Calculated properties

GaP2Sc (P4/mmm) / MACE-MPA-0 (machine-learned potential) / volume: 18.4 Å^3/atom
luzonite-type Ga3InP4 (P-43m) / PET-OMat-S (machine-learned potential) / volume: 22.2 Å^3/atom
α-Zr (P63/mmc) / PET-MAD-S 1.6 (machine-learned potential) / volume: 23.6 Å^3/atom; vs measured: volume = 23.28 Å³/atom (diffraction)
CdZnSe2 (P3m1) / DFT (LDA) / volume: 24.2 Å^3/atom
GeSc2Te4 (I-4m2) / DFT (PBEsol) / volume: 27.9 Å^3/atom
Al4GaSb5 (Imm2) / MACE-MPA-0 (machine-learned potential) / volume: 29.9 Å^3/atom
Pd2GaSb (Pmn21) / DFT (PBEsol) / volume: 17.4 Å^3/atom
AlCo8Nb2Ta (Cm) / DFT (PBEsol) / volume: 11.9 Å^3/atom
Hg4S3Te3Zn2 (Pm) / Stillinger-Weber (force field) / volume: 27.1 Å^3/atom
C5Si4Sn (I-4m2) / GFN1-xTB (tight binding) / volume: 11.7 Å^3/atom
F6Li2Ti (P4_2/mnm) / DFT (r2SCAN) / volume: 10.5 Å^3/atom; vs measured: volume = 10.64 Å³/atom (diffraction)
Fe (Fm-3m) / WC (remark: doubtful) / volume: 10.0 Å^3/atom; vs measured: volume = 11.58 Å³/atom (diffraction)
AlAs3In5P2Sb (P1) / DFT (r2SCAN) / volume: 27.5 Å^3/atom
MoSSe (P-3m1) / PET-MAD-S 1.6+D3(BJ) (machine-learned potential) / volume: 19.2 Å^3/atom
GeS2 (P42/nmc) / PET-OMAD-S+D3(BJ) (machine-learned potential) / volume: 20.5 Å^3/atom; vs measured: GeS2 (I-42d): volume = 22.88 Å³/atom (diffraction)
CoFeNi (Imm2) / MEAM (force field) / volume: 11.4 Å^3/atom